trigonal intermetallic Fe5Pb (P-3m1) (nonmagnetic calculation) was studied in PBEsol, where its unit-cell edge length a equals 4.000 Å, its cell parameter along the c axis equals 5.379 Å and its crystal density equals 10.84 g/cm^3.
Within PBEsol, Fe4Pt4Ni (I4/mmm) (at 4 GPa) is found to have a unit-cell edge length a of 8.017 Å, a cell parameter along the c axis of 3.617 Å, a crystal density of 15.18 g/cm^3, a mean nearest-neighbour (NN) spacing of 2.592 Å, a shortest Fe nearest-neighbour distance of 2.575 Å and a maximum first-shell bond length around iron of 2.713 Å.
Within PBEsol, tetragonal Ba2MnZn2As2O2 (I4/mmm) (antiferromagnetic order between adjacent (001) planes) is found to have a unit-cell edge length a of 4.177 Å, a cell parameter along the c axis of 19.04 Å, a crystal density of 6.419 g/cm^3 and a mean nearest-neighbour (NN) spacing of 2.438 Å. Experiment gives Ba2MnZn2As2O2 (I4/mmm) a = 4.243, c = 19.509 Å (295 K, powder neutron diffraction).
trigonal Pd3TeSSe4 (P3m1) was studied in r2SCAN+D3(BJ), where its unit-cell edge length a equals 3.774 Å, its cell parameter along the c axis equals 14.57 Å, its crystal density equals 7.344 g/cm^3, its mean nearest-neighbour (NN) spacing equals 2.527 Å, its shortest Pd nearest-neighbour distance equals 2.475 Å and its maximum first-shell bond length around palladium equals 2.622 Å.
monoclinic C6H4Br2O2S (Pc) ((001)-plane biaxial strain: -1%) was studied in r2SCAN+D3(BJ), where its unit-cell edge length a equals 3.926 Å, its lattice constant b equals 11.02 Å, its cell parameter along the c axis equals 9.746 Å, its crystal density equals 2.498 g/cm^3, its mean nearest-neighbour (NN) spacing equals 1.342 Å and its shortest S nearest-neighbour distance equals 1.724 Å.
Hf2NiCu3AlGa (P3m1) (at 7.5 GPa) was studied in r²SCAN, where its unit-cell edge length a equals 4.079 Å, its cell parameter along the c axis equals 15.57 Å, its crystal density equals 10.41 g/cm^3, its mean nearest-neighbour (NN) spacing equals 2.480 Å, its shortest Hf nearest-neighbour distance equals 2.559 Å and its maximum first-shell bond length around hafnium equals 3.121 Å.
ScTaS4 (P2/m) (+1.6% biaxial strain in the (100) plane) was studied in HSE06+D3, where its unit-cell edge length a equals 5.878 Å, its lattice constant b equals 3.587 Å, its cell parameter along the c axis equals 6.297 Å, its crystal density equals 4.428 g/cm^3, its mean nearest-neighbour (NN) spacing equals 2.459 Å and its shortest Ta nearest-neighbour distance equals 2.417 Å.
rhombohedral PbReF6 (lead rhenium fluoride) (R-3) was studied in PBEsol, where its unit-cell edge length a equals 5.529 Å, its cell parameter along the c axis equals 15.65 Å, its crystal density equals 6.101 g/cm^3 and its mean nearest-neighbour (NN) spacing equals 2.018 Å.
Within r²SCAN, tetragonal lead zirconate titanate 50/50 (P4/mmm) is found to have a unit-cell edge length a of 4.072 Å, a cell parameter along the c axis of 8.061 Å, a crystal density of 8.067 g/cm^3 and a mean nearest-neighbour (NN) spacing of 2.149 Å.
hexagonal HfZrC2 (hafnium zirconium carbide) (P63/mmc) was studied in r²SCAN, where its unit-cell edge length a equals 3.306 Å, its cell parameter along the c axis equals 10.78 Å, its crystal density equals 9.563 g/cm^3 and its mean nearest-neighbour (NN) spacing equals 2.324 Å.
Within HSE06+D3, rhombohedral Ge2S3H2 (R-3) (at p = 6 GPa) is found to have a unit-cell edge length a of 8.970 Å, a cell parameter along the c axis of 20.06 Å, a crystal density of 3.471 g/cm^3, a mean nearest-neighbour (NN) spacing of 1.800 Å, a shortest H nearest-neighbour distance of 1.492 Å and a maximum first-shell bond length around hydrogen of 1.517 Å.
Within r²SCAN, trigonal intermetallic Mg2Y3In (P-3m1) is found to have a unit-cell edge length a of 5.343 Å, a cell parameter along the c axis of 6.554 Å, a crystal density of 4.408 g/cm^3 and a mean nearest-neighbour (NN) spacing of 3.216 Å.